First-principles data

We ran r2SCAN+U on calcite-type VBO3 (R-3c) and found that its maximum on-site magnetic moment is 1.61 Bohr magnetons, its magnetic polarization J is 0.52 T and its min(E_non-FM) − EFM is 7 meV per magnetic atom. In experiments on it, the saturation moment per atom is 0.362 μB (single crystal, static magnetisation).